1. CeRb₂O₃ [C2/m]: HSE06 calculated band gap 4.02 eV
2. Sr3Au2Ge2 [C2/m]: r2SCAN calculated band gap 0.00 eV
3. Ca2PbAlF9 [P-1]: HSE06 calculated band gap 7.43 eV
4. RbZn₂BO₃Br₂ [R32]: HSE06 calculated band gap 5.37 eV [experiment: optical gap = 5.79 eV (UV absorption edge)]
5. BiSm₂Cs₃Te₆ [C2/m]: r2SCAN+rVV10 (remark: 4f levels left out) calculated band gap 2.09 eV
6. V2Rh3Pt4 [C2/m]: r2SCAN calculated band gap 0.00 eV
7. K2TbYTe4 [P2/m]: HSE06 (remark: 4f levels left out) calculated band gap 1.93 eV
8. ZrCrAgS₄ [P2/m]: HSE06 calculated band gap 1.42 eV
9. LiSbOS [Pca2₁]: r2SCAN+rVV10 calculated band gap 1.63 eV
10. CdPbK₂O₄ [P2/m]: HSE06 calculated band gap 2.14 eV
11. PtCs₂Te₂ [Immm]: HSE06 calculated band gap 1.77 eV
12. Np₂BaCsO₇ [P4/mmm]: HSE06 calculated band gap 2.27 eV
13. Cu2FeO4 [Imma]: r2SCAN+U calculated band gap 0.07 eV
14. SrCaMgSi2O7 [P21]: HSE06 calculated band gap 6.31 eV
15. BaCsSbF₆ [P3]: HSE06 calculated band gap 6.34 eV
16. V₂FeO₆ [C2/m]: HSE06 calculated band gap 1.99 eV
17. TmTb₃Tl₄S₈ [R3̄m]: HSE06 (remark: 4f levels left out) calculated band gap 2.01 eV
18. Ag₃TeSe₂ [P2₁/m]: r2SCAN+rVV10 calculated band gap 0.00 eV
19. LaRhPdSb2 [P4/nmm]: HSE06 calculated band gap 0.00 eV
20. NaLi2MnO4 [Pmn21]: HSE06 calculated band gap 3.63 eV
21. Rb2AsCl5 [I4mm]: HSE06 calculated band gap 4.10 eV
22. MoV₂O₆ [P4₂/mnm]: HSE06 calculated band gap 0.00 eV
23. C8H20F4O4Te [P21]: HSE06 calculated band gap 5.87 eV
24. ZnNi₉V₂ [P4/mmm]: r2SCAN calculated band gap 0.00 eV
25. K3Sc2InO6 [C2/m]: HSE06 calculated band gap 5.17 eV
26. ordered Ge₀.₇₅Si₀.₂₅ [P4̄m2]: HSE06 calculated band gap 0.91 eV
27. β-Cr₂P₂O₇: HSE06 calculated band gap 4.12 eV
28. CsRbMgPb [Ama2]: HSE06 calculated band gap 0.22 eV
29. Co₃Fe₅ [Imm2]: r2SCAN calculated band gap 0.00 eV
30. ordered Cs₀.₅Rb₀.₅C [Pnma]: r2SCAN calculated band gap 3.81 eV
31. Li₄Cr₂H₃P₄O₁₆ [P1]: r2SCAN+U calculated band gap 0.88 eV
32. ordered CuBr₀.₅Cl₁.₅ [C2/m]: r2SCAN+rVV10 calculated band gap 0.37 eV